Calculations on HgDy4Se2 (space group I4/mmm, tetragonal) with r2SCAN+rVV10 yield an E_f of -1.29 eV/atom.

With DFT-r2SCAN, we obtain for Co2FeGe3 (space group Pmma, orthorhombic) an E_f of -0.03 eV/atom.

With DFT-HSE06, we obtain for ordered Mg0.125Cd0.875O (space group Fm-3m, cubic) an E_f of -1.22 eV/atom.

Calculations on SbAsSe3 (space group P21/c, monoclinic) with DFT-r2SCAN yield an E_f of -0.20 eV/atom.

Calculations on PbAg2TeS2 (space group Imm2, orthorhombic) with r2SCAN+rVV10 yield an E_f of -0.10 eV/atom.

With DFT-r2SCAN, we obtain for NiSc (space group Pm-3m, cubic) an E_f of -0.46 eV/atom. As measured, it has a formation enthalpy of -0.4633 eV/atom (powder, direct synthesis calorimetry).

Calculations on Mg2GeO4 (magnesium orthogermanate) (space group I4/mmm, tetragonal) with DFT-r2SCAN yield an E_f of -2.14 eV/atom.

Calculations on Ag2S (space group Cmcm) with r2SCAN+rVV10 yield an E_f of -0.11 eV/atom. Experimentally, Ag2S (α) has a formation enthalpy of -32.6 kJ/mol (298.15 K).

With DFT-r2SCAN, we obtain for Ti3Y4PbO14 (space group R-3m, rhombohedral) an E_f of -3.31 eV/atom.

Calculations on Al3Pt9Sm2 (space group C2/c, monoclinic) with DFT-r2SCAN yield an E_f of -1.10 eV/atom.

With r2SCAN+U, we obtain for MoY2O6 (space group C2/c, monoclinic) an E_f of -3.18 eV/atom.

Calculations on Pb2In2Sc5 (space group Cmce, orthorhombic) with DFT-r2SCAN yield an E_f of -0.53 eV/atom.

Calculations on ZnScGaO4 (space group R3m) with DFT-r2SCAN yield an E_f of -2.58 eV/atom.

With DFT-r2SCAN, we obtain for SnAlAgS4 (space group I-4, tetragonal) an E_f of -0.71 eV/atom.

With r2SCAN+rVV10, we obtain for TlAsO3 (space group R-3) an E_f of -1.29 eV/atom.

With DFT-r2SCAN, we obtain for Co2TbGe2 (space group I4/mmm, tetragonal) an E_f of -0.57 eV/atom.